Computed values

## SrMnFeF7 in C2
DFT (r2SCAN) results
net spin moment: 0.00 Bohr magnetons per atom

## IrPt3 in P4/mmm, +1.2% shear strain between [100] and [001]
rev-vdW-DF2 results
calculated bandgap: 0.00 eV

## FeAs in P6$_{3}$/mmc, no. 194, on the lattice of FeSb
DFT (PBEsol) results
density of states within about 0.2 eV of the Fermi energy: 1.233 states/eV per atom
average v$_{F}$: 2.553 10⁵ m/s
spin polarisation in the vicinity of the Fermi level: -47.11 %
highest spin moment of any atom: 2.127 μ_B
measured: unstrained FeAs (MnP type): ordered moment = 0.5 μB (for Fe, helical magnetic structure)

## ordered BaZr$_{0.5}$Ti$_{0.5}$O$_{3}$ in Fm-3m, no. 225, +0.5% uniaxial strain along [110]
DFT (PBEsol) results
strain-induced change in total energy: 0.269 meV per atom
applied uniaxial stress (σ > 0 for tension): 1.280 GPa

## Sn$_{2}$TiGeO$_{8}$ in Cmm2, no. 35
TASK results
m$_{e}$*: 1.17 m_0

## RuFe in P4/mmm, no. 123, -1% uniaxial strain along [100]
PBE+D2 results
remark: doubtful
atomic volume: 11.6 A^3/atom

## K2TaVO6 in P4/mmm
DFT (PBE) results
remark: doubtful: the gap is so narrow that the bands may be crossed or inverted
calculated min. direct gap: 0.700 eV

## ordered W$_{0.75}$Mo$_{0.25}$B$_{2}$ in P3m1, no. 156
DFT (PBE) results
atomic volume: 9.2 A^3/atom

## zinc-blende ZnSe in F-43m
DFT (PBEsol) results
m$_{e}$*: 0.09 m_0
measured: electron mass = 0.17 m_e (cubic)

## alpha-NaS
PBE+D3(BJ) results
m$_{e}$*: 0.38 m_0

## ordered In$_{0.5}$Ga$_{0.5}$P$_{0.5}$As$_{0.5}$ in Pmm2, no. 25, +0.5% biaxial strain in the (100) plane
DFT (PBE) results
atomic volume: 25.2 A^3/atom

## Ge$_{2}$NBr in Pmn2$_{1}$, no. 31
GLLB-SC results
hole conductivity effective mass (directional harmonic mean): 0.796 m_0

## VNbCSi in P4/mmm, no. 123, on the lattice of NbTaCSi
DFT (PBE) results
density of states within about 0.2 eV of the Fermi energy: 0.727 states/eV per atom
average v$_{F}$: 3.998 10⁵ m/s

## rock-salt ZnTe
DFT (PBEsol) results
atomic volume: 22.7 A^3/atom
measured: ZnTe (F-43m): volume = 28.22 Å³/atom (diffraction)

## ordered SnZr$_{0.5}$Ti$_{0.5}$O$_{3}$ in P4mm, no. 99
revTPSS results
hole conductivity effective mass (directional harmonic mean): 0.434 m_0

## tetragonal LaCrO₂S in No. 123
PET-OMat-S (machine-learned potential) results
remark: not the ground state
min. optical phonon freq. at Γ (imag. as negative): -192.3 cm^-1